[DFT-PBEsol] potassium triselenide [Cc], antimony atom occupying a selenium lattice site (Sb_{Se}) (5-fold site), 1-in-18 replacement: cell parameter a = 7.549 Å, cell length b = 10.44 Å, lattice parameter c = 7.535 Å, average distance from the dopant site to its 2 nearest neighbors = 2.587 Å, atomic volume change ΔΩ/Ω0 = 1.693 %
[DFT-r2SCAN] In3N7Sc2Y2 [Imm2]: cell parameter a = 3.317 Å, cell length b = 4.739 Å, lattice parameter c = 22.96 Å
[DFT-PBEsol] Ta2NbN3 [P-62m], Sb substituting for Nb, 1 in 6: cell parameter a = 5.214 Å, lattice parameter c = 5.860 Å, average distance from the dopant site to its 6 nearest neighbors = 2.307 Å, atomic volume change ΔΩ/Ω0 = 2.216 %
[DFT-PBEsol] MgO [Fm-3m], Bi substituting for Mg, 3.7% Bi: cell parameter a = 4.276 Å, average distance from the dopant site to its 6 nearest neighbors = 2.321 Å, atomic volume change ΔΩ/Ω0 = 4.813 %
[DFT-PBE] zinc blende gallium antimonide [F-43m], silicon atom occupying a gallium lattice site (Si_{Ga}), doped with 6.25% silicon: cell parameter a = 6.226 Å, average distance from the dopant site to its 4 nearest neighbors = 2.667 Å, atomic volume change ΔΩ/Ω0 = 0.531 %
[DFT-PBEsol] Mg2CdZnO4 [R-3m]: cell parameter a = 3.072 Å, lattice parameter c = 30.38 Å
[DFT-PBE] Ni2PdPt [Pmmm]: cell parameter a = 2.715 Å, cell length b = 3.624 Å, lattice parameter c = 5.423 Å, D_calc = 13.04 g/cm³, mean nearest-neighbor separation = 2.633 Å, minimum atomic pair distance r_min = 2.627 Å
[DFT-PBE] ScInO3 [R32]: cell parameter a = 5.465 Å, lattice parameter c = 14.66 Å, D_calc = 5.457 g/cm³, mean nearest-neighbor separation = 2.118 Å, average nearest-neighbor distance around In (CN = 6) = 2.223 Å
[DFT-PBEsol] LiFeAs [P4/nmm] (remark: doubtful): cell parameter a = 3.735 Å, lattice parameter c = 6.056 Å [measured: a = 3.77, c = 6.351 Å (tetragonal, powder X-ray diffraction)]
[DFT-PBE] Al2CS [R3m]: cell parameter a = 3.457 Å, lattice parameter c = 18.23 Å, D_calc = 2.588 g/cm³, mean nearest-neighbor separation = 2.044 Å, minimum atomic pair distance r_min = 1.914 Å
[DFT-PBE] Ge3N8Zr3 [R3], carbon atom occupying a nitrogen lattice site (C_{N}) (next to 3 Ge), 1-in-16 replacement: cell parameter a = 10.23 Å, lattice parameter c = 6.466 Å, average distance from the dopant site to its 3 nearest neighbors = 2.046 Å, atomic volume change ΔΩ/Ω0 = 1.663 %
[PBE+D3(BJ)] ordered InSe0.5S0.5 [P6_3mc], gallium atom occupying an indium lattice site (Ga_{In}) (next to 1 In and 3 Se), 1-in-16 replacement: cell parameter a = 3.930 Å, lattice parameter c = 16.37 Å, average distance from the dopant site to its 4 nearest neighbors = 2.529 Å, atomic volume change ΔΩ/Ω0 = -1.034 %
[DFT (LDA)] ordered Ga0.5Al0.5Sb [P3m1], silicon atom occupying a gallium lattice site (Si_{Ga}) (site 1 of 3), doped with 11.1% silicon: cell parameter a = 4.311 Å, lattice parameter c = 21.13 Å, average distance from the dopant site to its 4 nearest neighbors = 2.627 Å, atomic volume change ΔΩ/Ω0 = 0.220 %
[PBE+D3(BJ)] HfS5SeSn2 [Cm]: cell parameter a = 19.13 Å, cell length b = 3.666 Å, lattice parameter c = 5.879 Å, D_calc = 5.278 g/cm³, mean nearest-neighbor separation = 2.569 Å, ∠(a, c) of the conventional cell = 91.11 degrees
[DFT-PBEsol] AlAsBSb [P1]: cell parameter a = 7.366 Å, cell length b = 7.519 Å, lattice parameter c = 7.710 Å
[r2SCAN+D3(BJ)] ordered Sn0.5Ge0.5SSe [Pm]: cell parameter a = 6.031 Å, cell length b = 3.623 Å, lattice parameter c = 6.291 Å, D_calc = 4.993 g/cm³, mean nearest-neighbor separation = 2.513 Å, ∠(a, c) of the conventional cell = 90.16 degrees
[DFT-r2SCAN] AuAg9InSn [P4mm]: cell parameter a = 4.250 Å, lattice parameter c = 12.08 Å
[DFT-PBEsol] thallium hexafluorosilicate [Fm-3m]: cell parameter a = 8.413 Å [measured: a = 8.563 Å (293 K, powder X-ray diffraction)]
[DFT-r2SCAN] ordered Ge0.4Si0.6 [Cm], antimony atom occupying a silicon lattice site (Sb_{Si}) (site 4 of 6), 1-in-18 replacement: cell parameter a = 13.05 Å, cell length b = 3.940 Å, lattice parameter c = 9.604 Å, average distance from the dopant site to its 4 nearest neighbors = 2.600 Å, atomic volume change ΔΩ/Ω0 = 1.766 %
[r2SCAN+D3(BJ)] AlB2N2P [Cm], oxygen atom occupying a nitrogen lattice site (O_{N}) (next to 1 B), doped with 5% oxygen: cell parameter a = 10.84 Å, cell length b = 2.893 Å, lattice parameter c = 4.849 Å, average distance from the dopant site to its nearest neighbor = 1.416 Å, atomic volume change ΔΩ/Ω0 = -1.847 %
[DFT-PBEsol] InBi [F-43m], Cd substituting for In, 1 in 16: cell parameter a = 6.688 Å, average distance from the dopant site to its 4 nearest neighbors = 2.848 Å, atomic volume change ΔΩ/Ω0 = -0.595 %
[DFT-PBE] Au, (111) film, about 12 Å thick: cell parameter a = 2.952 Å, mean nearest-neighbor separation = 2.940 Å, thickness t measured between outermost atomic centres = 9.611 Å
[DFT-PBE] rock-salt MnO [Fm-3m] (remark: not the ground state): cell parameter a = 4.444 Å, D_calc = 5.370 g/cm³, mean nearest-neighbor separation = 2.222 Å, minimum atomic pair distance r_min = 2.222 Å [measured: a = 4.434 Å (NaCl type, 298 K), density 5.39 g/cm³ (single crystal, 298 K)]
[DFT-PBEsol] C3TaW2 [P-6m2]: cell parameter a = 2.934 Å, lattice parameter c = 8.529 Å, D_calc = 15.27 g/cm³, mean nearest-neighbor separation = 2.194 Å, minimum atomic pair distance r_min = 2.175 Å
[PBE+D3(BJ)] S2Se2SnZr [P3m1], arsenic atom occupying a sulfur lattice site (As_{S}) (site 1 of 2), doped with 12.5% arsenic: cell parameter a = 3.719 Å, lattice parameter c = 11.79 Å, average distance from the dopant site to its 3 nearest neighbors = 2.687 Å, atomic volume change ΔΩ/Ω0 = -0.574 %
[DFT-PBE] InAlSbAs [P3m1]: cell parameter a = 4.379 Å, lattice parameter c = 7.180 Å, D_calc = 4.715 g/cm³, mean nearest-neighbor separation = 2.589 Å, minimum atomic pair distance r_min = 2.491 Å
[DFT-r2SCAN] MoNb2Si8Ti [C222]: cell parameter a = 8.353 Å, cell length b = 8.604 Å, lattice parameter c = 4.728 Å
[DFT-PBE] cotunnite-type calcium fluoride, silver atom occupying a calcium lattice site (Ag_{Ca}), 1-in-8 replacement: cell parameter a = 6.041 Å, cell length b = 3.600 Å, lattice parameter c = 7.165 Å, average distance from the dopant site to its 7 nearest neighbors = 2.361 Å, atomic volume change ΔΩ/Ω0 = 0.398 %
[DFT (LDA)] C2CuN2S2, lithium atom occupying a copper lattice site (Li_{Cu}) in a sheet, 1-in-5 replacement: cell parameter a = 3.673 Å, cell length b = 5.455 Å, thickness t measured between outermost atomic centres = 3.571 Å, average distance from the dopant site to its 2 nearest neighbors = 1.935 Å, relative change in area per atom = 0.023 %
[DFT-r2SCAN] ordered InAs0.25P0.75 [P-43m], tin atom occupying an arsenic lattice site (Sn_{As}), 1-in-4 replacement: cell parameter a = 5.983 Å, average distance from the dopant site to its 4 nearest neighbors = 2.727 Å, atomic volume change ΔΩ/Ω0 = 1.463 %
[DFT-PBEsol] BaGa2 [P4/nmm], tin atom occupying a gallium lattice site (Sn_{Ga}) (site 2 of 2), 1-in-16 replacement: cell parameter a = 4.637 Å, lattice parameter c = 7.637 Å, average distance from the dopant site to its 4 nearest neighbors = 2.870 Å, atomic volume change ΔΩ/Ω0 = 1.521 %
[DFT-PBE] zinc blende ZnS [F-43m]: cell parameter a = 5.445 Å, D_calc = 4.009 g/cm³, mean nearest-neighbor separation = 2.358 Å, average nearest-neighbor distance around S (CN = 4) = 2.358 Å [measured: a = 5.42 Å (zinc blende, 300 K), density 4.1 g/cm³ (β (cubic), theoretical density)]